| formula | space group | case | method | remark | result | observed |
|---|---|---|---|---|---|---|
| Bi$_{2}$VSbO$_{8}$ | I$\bar{4}$ | - | vdW-DF3-opt1 | doubtful | average electron effective mass 2.99 mₑ | - |
| YHBrI | P63mc | sheet, 1 layer | HSE06+D3 | doubtful | valence band maximum below the vacuum level 6.72 eV | - |
| Fe3Ge2 | R-3m | - | vdW-DF-cx | - | D(E) averaged from about 0.2 eV below to about 0.2 eV above E$_{F}$ 0.663 states/eV per atom; spin polarization P close to the Fermi level -53.89 %; max. atomic spin moment m$_{s}$ 1.704 μ_B | - |
| (11$\bar{2}$0) Hg$_{3}$S$_{2}$Se surface | P3m1 | 8.4 Å thick | WC | doubtful: the cells may differ in a second way, such as a distortion that only some of them made, so their differences needn't come from the stated change | computed direct band gap 0.987 eV | - |
| Sr$_{2}$Ca$_{2}$La$_{4}$In$_{7}$Sn | R$\bar{3}$m | long dopant–dopant distance | r2SCAN+SOC | - | D(E) averaged from about 0.4 eV below to about 0.4 eV above E$_{F}$ 0.588 states/eV per atom | - |
| (101) CaCo$_{2}$Sb$_{2}$ surface | I4/mmm | 11.8 Å thick | MACE-MPA-0 (machine-learned potential) | - | γ$_{surf}$ 0.81 J/m² | - |
| Cs2PoI6 | Fm-3m | (111) surface, 13.5 Å film | HSE06 | - | valence band maximum below the vacuum level 6.49 eV | - |
| Zr$_{2}$Pd$_{9}$Cu | P4/mmm | - | r2SCAN+D3(BJ)-ATM | - | D(E) averaged from about 0.4 eV below to about 0.4 eV above E$_{F}$ 0.584 states/eV per atom | - |
| SnPtS$_{2}$Te$_{2}$ | Pm | Se at the Te position (next to 1 Pt and 2 Sn), Se doping level: 12.5% | HSE06+D3 | - | a 5.869 Å; unit-cell parameter b 3.804 Å; c 6.518 Å; average nearest-neighbor distance at the 3-coordinate dopant site 2.618 Å; relative change in volume per atom -0.671 % | - |
| Heusler ScPd2Al | Fm-3m | (110) surface, 11.1 Å film | r2SCAN+SOC | - | D(E) averaged from about 0.2 eV below to about 0.2 eV above E$_{F}$ 0.568 states/eV per atom | - |
| MoRu$_{10}$Co | R$\bar{3}$ | Ir at the Co position, on 1 of 4 sublattice sites | PBEsol | - | energy of substitution -0.50 eV | - |
| NdTl$_{3}$ | Pm$\bar{3}$m | - | PBEsol | - | a 4.737 Å | a = 4.737 Å (diffraction) |
| (110) YScPt$_{2}$ surface | Fm$\bar{3}$m | 4.8 Å thick | HSE06 | - | computed energy band gap 0.00 eV | - |
| (11$\bar{2}$0) CeAl$_{2}$Ge$_{2}$ surface | P$\bar{3}$m1 | 8.5 Å thick | PBEsol | doubtful | magnetic moment 0.20 μB per atom | - |
| ScSbTe | Pnma | - | HSE06 | doubtful: it includes the strain energy of another functional's geometry | formation energy per atom -0.99 eV atom⁻¹ | - |
| RbMgIrCl6 | P312 | (11-20) surface, 9.4 Å film | HSEsol+SOC | doubtful: it includes the strain energy of another functional's geometry | γ$_{surf}$ 0.40 J/m² | - |